Calculated properties

## Sc2GaAlN4 (P2/m, monoclinic), +2% axial strain in the [100] direction
evGW@r2SCAN results
remark: doubtful: the result may have an error that comes from the set-up or the analysis
calculated min. direct gap: 2.850 eV

## Mg2SeTe (P4/mmm, tetragonal), [100]–[001] shear strain: +1.12%
DD-PBE0 results
calculated min. direct gap: 1.601 eV

## RhAsS (P213)
DD-RSH-CAM results
calculated min. direct gap: 2.282 eV

## KBC (P-6m2)
MN12-SX results
calculated min. direct gap: 1.546 eV

## Ga6Se5S (P3m1, trigonal), at 3 GPa
evGW@r2SCAN results
calculated min. direct gap: 2.367 eV

## AgGeP (R3m, rhombohedral), in the unit cell of AgSiP
HSE06 results
calculated min. direct gap: 1.771 eV

## LuScAu2O6 (P2/m, monoclinic)
r2SCAN+SOC results
calculated min. direct gap: 0.820 eV

## SnSiO4 (Cmmm, orthorhombic), at 10 GPa
DD-r2SCANH results
calculated min. direct gap: 5.947 eV

## zinc oxide (ZnO) (F-43m, cubic), -1.6% axial strain in the [110] direction
LDA results
calculated min. direct gap: 0.601 eV
expt.: unstrained ZnO (zinc blende, F-43m): band gap = 3.27 eV

## BeZnTe2 (R3m, rhombohedral), under biaxial strain of +4.5% in the (0001) plane, other dimensions fixed
LDA results
calculated min. direct gap: 1.603 eV

## CsRb3Te2 (P-4m2)
HSE06 results
calculated min. direct gap: 2.616 eV
hole effective mass m_h* harmonically averaged over directions: 2.095 m₀

## Li5NBr2 (Immm)
HSE06 results
calculated min. direct gap: 3.571 eV

## Ag2CdGeCl6 (R3, rhombohedral), in the unit cell of Ag2PbGeCl6
HSE06 results
calculated min. direct gap: 3.868 eV

## PbMgSSe (P-4m2, tetragonal)
HISS+SOC results
calculated min. direct gap: 1.284 eV
hole effective mass m_h* harmonically averaged over directions: 0.474 m₀

## 10H-silicon carbide (P3m1, trigonal), +1% axial strain in the [0001] direction
LDA (VWN) results
calculated min. direct gap: 3.064 eV
expt.: unstrained SiC (cubic, F-43m): smallest direct gap = 6.0 eV (300 K)

## M-type lutetium tantalate (C2/c, monoclinic)
r2SCAN50+SOC results
calculated min. direct gap: 9.319 eV

## B5N3PAs (Imm2, orthorhombic), at 2 GPa
evGW0@r2SCAN results
calculated min. direct gap: 1.346 eV

## Sr2CdBiSb (Cmc21)
HSE06 results
calculated min. direct gap: 0.748 eV

## tetragonal BaO2 (I4/mmm)
HSE06@PBE results
calculated min. direct gap: 3.888 eV

## CaTiN2 (Pmmn, orthorhombic)
r2SCAN results
calculated min. direct gap: 1.094 eV

## trirutile zinc tantalate, [001] axis strained by +3%, remaining dimensions unchanged
HSE06 results
calculated min. direct gap: 4.379 eV
expt.: unstrained ZnTa2O6 (Pbcn): band gap = 4.36 eV

## ZrSiC2 (P3m1, trigonal), -2.4% biaxial strain parallel to (0001)
HSE06 results
calculated min. direct gap: 0.997 eV

## Mg2Zn3Se5 (R3m)
HSE06 results
calculated min. direct gap: 2.672 eV

## Pb4SnS3Se2 (Imm2, orthorhombic), -2% biaxial strain parallel to (100)
HSE06 results
calculated min. direct gap: 0.436 eV
E_strained − E_unstrained: 7.415 meV atom⁻¹
mean biaxial stress (tension positive): -2.237 GPa

## 2H-WSe2 (P63/mmc), -0.5% uniaxial strain along [11-20]
LDA results
calculated min. direct gap: 1.504 eV
expt.: unstrained WSe2 (P63/mmc): smallest direct gap = 1.62 eV (spectroscopic ellipsometry)

## In5PAs2Sb2 (Imm2, orthorhombic)
SCAN0 results
calculated min. direct gap: 0.926 eV

## SrBi2ZrO6 (R3), at 8 GPa
PBEsol results
calculated min. direct gap: 3.046 eV

## Ga3AlAsP3 (Pmm2)
r2SCAN results
calculated min. direct gap: 1.849 eV

## HfTiN2S (I4mm, tetragonal), +1% biaxial strain parallel to (001)
LC-ωPBE+SOC results
calculated min. direct gap: 6.449 eV
E_strained − E_unstrained: 2.710 meV atom⁻¹
mean biaxial stress (tension positive): 2.399 GPa

## SnBrI (C2/m, monoclinic)
LDA results
calculated min. direct gap: 1.743 eV

## Na2CsNbO4 (I-42m), -1% biaxial strain in the (001) plane
HSE06 results
calculated min. direct gap: 5.445 eV
E_strained − E_unstrained: 0.947 meV atom⁻¹
mean biaxial stress (tension positive): -0.844 GPa

## Sn2HfSiO8 (C2/m)
HSE12s results
calculated min. direct gap: 4.671 eV